compound, symmetry, case, expt., method, remark, result
SrB2Se4, P21/c, -, -, HSE, -, calculated least direct gap 3.10 eV; calculated band gap with spin-orbit coupling 3.08 eV
InNi2Nd2(110), P4/mbm, spin polarization neglected, -, r²SCAN, -, surface energy 1.18 J/m²
ZrC53, F-43m, -, -, r²SCAN, -, volume 6.0 Å³ per atom
NiMg6Li, I4/mmm, -, -, r²SCAN, -, shear modulus 32 GPa; Young's modulus 78 GPa
Al12Nb, Im-3, -, -, r²SCAN, -, volume 17.1 Å³ per atom
BeGdGe, P63/mmc, -, -, r²SCAN, -, magnetic moment 2.56 μB per atom
BiGe7O15F, P1, spin polarization neglected, -, HSE, -, calculated band gap 4.86 eV
InBeCd2MgLiS6(001), P2/m, -, -, band alignment in G0W0 (on r2SCAN's bands), -, ionisation energy by G0W0 8.08 eV; electron affinity by G0W0 4.71 eV
W3TeS5, Pm, -, -, HSE, -, calculated band gap 1.38 eV
Nb2TaN3, P-6m2, -, -, r²SCAN, -, magnetic moment 0.00 μB per atom
tsumgallite (GaO2H), -, -, "formation enthalpy -705.1 kJ/mol (powder, from solubility measurements and heat-capacity entropy)", HSEsol, -, formation energy -1.73 eV per atom
RhTa7Nb7ReO40, Cm, -, -, G0W0 with spin-orbit coupling, -, calculated band gap 2.25 eV
SnSr2O4(111), Pbam, -, -, r²SCAN, "on (111), with the saddle 0.02 eV below the gas", barrier to splitting gaseous H2 in r2SCAN 0 eV
Pd3Ni13B, R-3m, -, -, r²SCAN, -, volume 11.2 Å³ per atom
MgPb2CaTe2O12(0001), P-3, -, -, r2SCAN+rVV10, -, semilocal ionisation energy 9.25 eV; semilocal electron affinity 7.22 eV
Ba3Cu2Se2F4, I4/mmm, (101) surface, -, r²SCAN, -, surface energy 0.47 J/m²